| Compound | Space group | Case | Method | Remark | Result | experiment |
|---|---|---|---|---|---|---|
| SmCoGe | P4/nmm | on the lattice of SmCoSi | PBEsol | - | nearest-neighbor distance averaged over all atoms 2.537 Å; mean Ge-site bond distance (CN = 4) 2.329 Å | - |
| Mo6NbTi | P4/mmm | sheared by +1.5% between the [110] and [001] axes | MACE-MPA-0 (machine-learned potential) | - | strain energy 0.760 meV atom⁻¹; shear stress σs 1.013 GPa | - |
| SnHg2Cu4GeSe8 | Amm2 | - | MACE-MPA-0 (machine-learned potential) | - | bulk elastic modulus 51 GPa | - |
| SnHgGePAs | Pm | - | PBEsol | - | bulk elastic modulus 48 GPa | - |
| Cu3Rh2 | R-3m | - | PBEsol | - | lowest zone-center optical phonon frequency (negative if imaginary) 72.60 cm-1 | - |
| C8H5NiS5 | P2_1 | external pressure of 3 GPa | r²SCAN+D3(BJ) | - | lowest zone-center optical phonon frequency (negative if imaginary) 31.19 cm-1 | - |
| WMoSb3 | Cm | - | SOGGA11 | - | mean atomic volume 21.5 A^3/atom | - |
| SnMoO2 | P3m1 | - | LDA | - | formation energy from the elements -1.52 eV atom⁻¹ | - |
| PbNi7 | Fm-3m | - | GAM | - | total magnetic moment per atom 0.37 μB/atom | - |
| VSTe | P2/m | - | PBEsol+DMFT | - | highest long-lived on-site d-electron moment in the paramagnetic (PM) phase 0.893 μ_B; maximum short-time (τ = 0) d-shell moment 2.009 μ_B; quasiparticle mass renormalisation 1.745 | - |
| SnGe4Se5 | Immm | - | WC | doubtful: it includes the strain energy of another functional's geometry | formation energy from the elements -0.32 eV atom⁻¹ | - |
| Zn2AgCu3Si2Te8 | C2 | (010) plane strained biaxially by -0.5% | r²SCAN | - | strong-absorption onset (α = 10 μm⁻¹) 1.512 eV; reflectance (589 nm) 30.41 %; n at 589 nm 3.320; k at 589 nm 0.648; n at 193 nm 1.692; k at 193 nm 2.165 | - |
| Hg2SrBaSb2 | P-3m1 | external pressure of 4 GPa | SOGGA | - | DOS within ~0.2 eV of EF 0.347 states/eV per atom | - |
| Bi4Cu2Ag | R-3m | - | PBEsol | - | mean atomic volume 23.9 A^3/atom | - |
| MgGe2O5 | Cmcm | - | LDA | - | hole conductivity effective mass (directional harmonic mean) 2.157 m0 | - |
| Ga2Rh4CrMg | P4/mmm | - | MS-PBEl | - | DOS within ~0.4 eV of EF 0.368 states/eV per atom; highest spin magnetic moment among all atomic sites 2.547 μ_B | - |
| C3H9In | P4_2/n | external pressure of 3 GPa | LDA | - | calculated band-gap energy 4.04 eV | - |
| NiIrScGe2 | I-4m2 | - | PBEsol | - | calculated band-gap energy 0.00 eV | - |
| Pt2WTiSi2 | P2_1/m | - | MS0 | - | reflectance (589 nm) 49.43 %; n at 589 nm 3.694; k at 589 nm 2.681; n at 193 nm 2.096; k at 193 nm 2.295 | - |
| ZrAg8 | I4/mmm | - | vdW-DF-cx | - | mean atomic volume 17.5 A^3/atom | - |
| Ga5IrU | P4/mmm | - | TM | - | calculated band-gap energy 0.00 eV | - |
| Fe4PtPd3 | C2/m | - | PBEsol+DMFT | - | highest long-lived on-site d-electron moment in the paramagnetic (PM) phase 2.698 μ_B; maximum short-time (τ = 0) d-shell moment 2.870 μ_B | - |
| Ir10CrV | Imm2 | - | PET-OMat-S (machine-learned potential) | - | lowest zone-center optical phonon frequency (negative if imaginary) 105.2 cm-1 | - |
| ε-Ti2N | P42/mnm | +1.2% biaxial strain in the (110) plane | r²SCAN+rVV10 | - | DOS within ~0.2 eV of EF 0.467 states/eV per atom | - |
| WMnS2Se2 | P-3m1 | - | rev-vdW-DF2 | - | DOS within ~0.2 eV of EF 0.362 states/eV per atom; spin polarization near the Fermi level -42.11 %; highest spin magnetic moment among all atomic sites 2.673 μ_B | - |
| CsNa2Sb | R-3m | - | PBEsol | - | mean atomic volume 37.3 A^3/atom | - |
| Mg3P2O8 | Cmce | - | PBEsol | - | calculated band-gap energy 4.91 eV | - |
| arsenic triselenide (As2Se3) | C2/m | [010] axis strained by +2%, remaining dimensions unchanged | HSE06+D3 | - | calculated lowest direct bandgap 1.074 eV; strain energy 3.157 meV atom⁻¹; σ (uniaxial, tension positive) 2.111 GPa | unstrained As2Se3 (phase not stated): smallest direct gap = 2.0 eV (single crystal, 300 K, optical absorption) |
| Al2Ag3Sr | P6/mmm | - | HSE06 | - | lowest zone-center optical phonon frequency (negative if imaginary) 52.61 cm-1 | - |
| Ir4MnTa3 | Cmmm | - | PBEsol+DMFT | - | highest long-lived on-site d-electron moment in the paramagnetic (PM) phase 1.753 μ_B; maximum short-time (τ = 0) d-shell moment 2.559 μ_B; quasiparticle mass renormalisation 2.606 | - |
| barium manganese tungstate (Ba2MnWO6) | C2/m | keeping the Sr2MnWO6 lattice | PBEsol | - | DOS within ~0.4 eV of EF 0.267 states/eV per atom; spin polarization near the Fermi level 15.92 %; highest spin magnetic moment among all atomic sites 3.620 μ_B | unstrained Ba2MnWO6 (cubic double perovskite, Fm-3m): ordered moment = 4.5 μB (for Mn, 2 K, neutron powder diffraction) |
| GaInLa2C2O2 | P3m1 | - | HLE17 | - | electron effective mass 0.95 m0 | - |